LaPd2Al2 (P4/nmm): calculated and measured properties

Lattice constant c. Calculations give 9.967 Å with DFT-PBEsol and 10.03 Å with DFT-r2SCAN. In the lab it is 9.915 Å (tetragonal CaBe2Ge2 type, powder X-ray diffraction).

Lattice constant a. Calculations give 4.392 Å with DFT-PBEsol and 4.433 Å with DFT-r2SCAN. In the lab it is 4.439 Å (tetragonal CaBe2Ge2 type, powder X-ray diffraction).